Task: estimate the PBE result for WMoO4 in P2/c (on the lattice of WTiO4).
Answer: average nearest-neighbor distance 1.981 Å and avg. NN distance at the Mo site (6 neighbors) 2.026 Å

Task: estimate the HSE06@PBE result for ZnHfO3 in R3c.
Answer: computed band gap Eg 5.42 eV

Q: What does PBE give for hexagonal CaY6Ag in P-6m2?
A: The D(E) averaged from about 0.2 eV below to about 0.2 eV above EF is 1.950 states/eV per atom.

Task: estimate the GFN1-xTB (tight binding) result for tetragonal Pb4SnSe5 in I4/mmm.
Answer: C44 15.91 GPa

Q: What does PET-OMAD-S (machine-learned potential) give for trigonal Mg6S3Te2Se in P31m?
A: The formation energy per atom is -1.15 eV atom⁻¹.

Task: estimate the r2SCAN+D3(BJ) result for trigonal Hf2ZrS3Se3 in P3m1 (+0.75% (0001) biaxial strain).
Answer: electron effective mass m* 0.52 mₑ

Task: estimate the r2SCAN+D3(BJ)-ATM result for HfTiV2O8 in Imm2.
Answer: D(E) averaged from about 0.4 eV below to about 0.4 eV above EF 0.255 states/eV per atom, spin polarisation in the vicinity of the Fermi level 99.83 % and maximum site-projected spin moment 1.051 μ_B

Task: estimate the TPSS result for Li2TaPO6 in R3.
Answer: computed band gap Eg 3.84 eV

Q: What does PBEsol give for hcp Ni in P63/mmc (under biaxial strain of -2.4% in the (11-20) plane, other dimensions fixed)?
A: The average nearest-neighbor distance is 2.402 Å, the minimum first-shell coordination distance d_min of Ni is 2.402 Å and the distance from Ni to its farthest first-shell neighbor is 2.446 Å.

Q: What does PW91 give for hexagonal LiMgPt4 in P-6 (remark: doubtful: it includes the strain energy of another functional's geometry)?
A: The formation energy per atom is -0.53 eV atom⁻¹.

Q: What does TPSS give for hexagonal TaInS2 in P63/mmc (remark: doubtful: it includes the strain energy of another functional's geometry)?
A: The formation energy per atom is -0.86 eV atom⁻¹.

Task: estimate the HSE06@PBE result for monoclinic Mg3Cd4HgS8 in Pm.
Answer: computed minimum vertical band gap 2.418 eV

Task: estimate the PBEsol result for orthorhombic CrWB2 in Amm2.
Answer: volume 9.3 Å^3/atom

Task: estimate the PBE+D3(BJ) result for orthorhombic SiC3 in Pmm2.
Answer: cell length a 2.804 Å, lattice parameter b 6.432 Å, c lattice constant 5.144 Å, D_calc 2.296 g/cm3, average nearest-neighbor distance 1.548 Å and minimum first-shell coordination distance d_min of C 1.348 Å

Experimentally, KTaO3 (Pm-3m) has a volume of 12.69 Å³/atom (298 K, diffraction).
Q: What does PBEsol give for orthorhombic KTaO3 in Pnma?
A: The volume is 15.1 Å^3/atom.

Experimentally, WO3 (P21/c) at ambient pressure has an electron mass of 0.9 m_e (298 K, approximate value).
Q: What does LDA give for hexagonal WO3 in P6/mmm (at 6 GPa)?
A: The electron effective mass m* is 0.24 mₑ.

Task: estimate the PBEsol result for cubic IrCu in Pm-3m.
Answer: D(E) averaged from about 0.2 eV below to about 0.2 eV above EF 1.749 states/eV per atom, mean Fermi velocity ⟨vF⟩ 3.114 10⁵ m/s and relative energy E_rel (reference: C2/m structure) -166.3 meV atom⁻¹

Task: estimate the rVV10 result for hexagonal ordered W0.5Mo0.5Te2 in P-6m2 (-1.6% [1-100] uniaxial strain) (remark: without LO-TO splitting).
Answer: highest Γ-point phonon frequency 272 cm⁻¹

Task: estimate the EAM (force field) result for L1₁-ordered CuPt.
Answer: volume 12.8 Å^3/atom

Q: What does PBEsol give for O3-type NaCrS2 in R-3m (-1% (0001) biaxial strain)?
A: The relative change in the (0001) interplanar spacing is 0.796 %.

Task: estimate the r2SCAN result for A15 Ti3Ir.
Answer: D(E) averaged from about 0.2 eV below to about 0.2 eV above EF 1.254 states/eV per atom

Task: estimate the LDA result for tetragonal SrPbTi2O6 in P4/mmm (remark: doubtful).
Answer: hole effective mass (harmonic mean over directions) 1.409 mₑ

Measurements on Rb2SnCl6 (Fm-3m) find a formation enthalpy of -1529 kJ/mol, or -1.761 eV/atom (powder, 298 K, solution calorimetry).
Q: What does r2SCAN give for vacancy-ordered double perovskite Rb2SnCl6 in Fm-3m?
A: The formation energy per atom is -1.74 eV atom⁻¹.

Experimentally, unstrained ZrO2 (tetragonal, P42/nmc) has a highest zone-centre phonon of 648 cm⁻¹ (powder, Raman spectroscopy).
Task: estimate the PBEsol result for t-ZrO2 (+2% [110] uniaxial strain) (remark: without LO-TO splitting).
Answer: highest Γ-point phonon frequency 636 cm⁻¹